{"compound": "ordered Mg0.25Cd0.25Zn0.5S", "space_group": "#8", "method": "r2SCAN+D4", "average ε∞": 4.986, "directionally averaged long-wavelength refractive index": 2.233}
{"compound": "K2YO6I", "space_group": "Fm-3m", "system": "+2% biaxial strain in the (001) plane", "method": "rVV10", "energy relative to the unstrained structure [meV atom⁻¹]": 9.504, "average in-plane stress (σxx + σyy)/2 (tensile > 0) [GPa]": 5.014}
{"compound": "MnV3P2", "space_group": "#107", "method": "GGA-PBEsol", "magnetization M [Bohr magnetons per atom]": 0.5}
{"compound": "Pr2CuNi3B4", "space_group": "#21", "method": "GGA-PBEsol", "density of states N(E) averaged over approximately EF ± 0.2 eV [states/eV per atom]": 1.872, "spin polarisation near the Fermi level [%]": 63.63, "maximum local spin moment [μ_B]": 1.875}
{"compound": "Cd4SSe3", "space_group": "Pmn21", "system": "at 1.5 GPa", "method": "PET-OMAD-S (machine-learned potential)", "mean atomic volume [Å³/atom]": 27}
{"compound": "AgAuBr4", "space_group": "#15", "method": "HSE06+D3(BJ)", "calculated Eg [eV]": 1.3}
{"compound": "CuPt4", "space_group": "#69", "method": "EAM (force field)", "highest Γ-point phonon frequency of the simulation cell [cm⁻¹]": 215.8}
{"compound": "Ag3AuS2", "space_group": "#155", "method": "GGA-PBEsol", "conduction-band effective mass [m₀]": 0.41}
{"compound": "KAgZnSeS", "space_group": "#2", "system": "keeping the KAgCdSeS lattice", "method": "HSE", "remark": "doubtful: it relaxed to a cell whose proportions differ from the given one's by over 8%", "calculated lowest direct bandgap [eV]": 3.122}
{"compound": "ordered Mg0.25Hg0.5Zn0.25Te", "space_group": "#160", "method": "CAM-B3LYP+SOC", "calculated Eg [eV]": 2.6}
{"compound": "ordered K0.5Cs0.5AlSi", "space_group": "#99", "method": "MACE-MPA-0 (machine-learned potential)", "remark": "without LO-TO splitting", "highest optical phonon frequency at Γ [cm⁻¹]": 301}
{"compound": "MgLa2Y", "space_group": "#99", "method": "r²SCAN", "min. optical phonon freq. at Γ (imag. as negative) [cm⁻¹]": 63.56}
{"compound": "SrCaAu2", "space_group": "Amm2", "method": "r²SCAN", "mean atomic volume [Å³/atom]": 27}
{"compound": "InAl2N3", "space_group": "#119", "method": "GGA-PBEsol", "mean atomic volume [Å³/atom]": 12}
{"compound": "magnesium aluminate (MgAl2O4)", "space_group": "#63", "experiment": "MgAl2O4 (Fd-3m): volume 9.42 Å³/atom (diffraction)", "method": "r2SCAN+rVV10", "mean atomic volume [Å³/atom]": 8}
{"compound": "Rb2PbSe2O8", "space_group": "R-3m", "method": "WC", "calculated lowest direct bandgap [eV]": 4.007}
{"compound": "Zr2WSi6", "space_group": "#21", "method": "vdW-DF2", "density of states N(E) averaged over approximately EF ± 0.2 eV [states/eV per atom]": 0.242}
{"compound": "ordered W0.5Mo0.5Ge2", "space_group": "#12", "method": "PET-OMat-S (machine-learned potential)", "min. optical phonon freq. at Γ (imag. as negative) [cm⁻¹]": 118.2}
{"compound": "Cd3S2Se", "space_group": "#115", "method": "PET-OMat-S (machine-learned potential)", "lattice thermal conductivity at 300 K, averaged over x, y and z [W m⁻¹ K⁻¹]": 8.590, "κL perpendicular to c at 300 K [W m⁻¹ K⁻¹]": 8.732, "κL,c(300 K) [W m⁻¹ K⁻¹]": 8.307, "orientation-averaged phonon thermal conductivity at 300 K for isotopically pure material [W m⁻¹ K⁻¹]": 8.838}
{"compound": "BeCu2Br3Cl", "space_group": "#8", "method": "GGA-PBEsol", "bulk modulus K [GPa]": 30}
{"compound": "PbFe2I6", "space_group": "#12", "method": "rVV10", "min. optical phonon freq. at Γ (imag. as negative) [cm⁻¹]": 26.78}
{"compound": "AlB2N3", "space_group": "#119", "method": "SevenNet-0 (machine-learned potential)", "mean atomic volume [Å³/atom]": 7}
{"compound": "MgSn4Se5", "space_group": "R-3m", "method": "PET-OMat-S (machine-learned potential)", "mean atomic volume [Å³/atom]": 27}
{"compound": "NiWO4", "space_group": "P2/c", "system": "-3% biaxial strain in the (100) plane", "experiment": "unstrained NiWO4 (P2/c): ordered moment 2.25 μB (single crystal, for Ni, single-crystal neutron diffraction)", "method": "vdW-DF2", "remark": "not the ground state", "maximum local spin moment [μ_B]": 1.564, "energy relative to the unstrained structure [meV atom⁻¹]": 17.05, "average in-plane stress (σxx + σyy)/2 (tensile > 0) [GPa]": -7.828}